Ag2CuAl (P3m1), -0.8% uniaxial strain along [11-20] by PBE+D3 (remark: doubtful) => average Fermi velocity 9.440 10⁵ m/s
In3PAs2 (I-4m2) by optB88-vdW => calculated E_g 0.00 eV [experimental value: In3PAs2 (alloy, F-43m): band gap = 0.7 eV (0 K, transmission edge and photoluminescence)]
Al3P2As (I-4m2) by r2SCAN => calculated E_g 1.82 eV
AgCu2Ti (F-43m) by revPBE => V/N 15.0 A^3/atom
ordered Sc0.5In0.5N (R-3m) by mBJ => conduction-band effective mass 0.86 m₀
rocksalt TiN by PBE => V/N 9.7 A^3/atom [experimental value: volume = 9.49 Å³/atom (diffraction)]
SnPb4SSe4 (C2/m) by PET-OMat-S (machine-learned potential) => ΔH_f -0.54 eV atom⁻¹
CaCu5-type Cu5La (P6/mmm) by PBEsol => ρ 8.315 g cm⁻³, mean distance to the closest neighbouring atom 2.578 Å, cell parameter a 5.094 Å, c 4.058 Å, average distance from the Cu site to its first coordination shell 2.520 Å [experimental value: a = 5.17, c = 4.12 Å (Zn5Ca type)]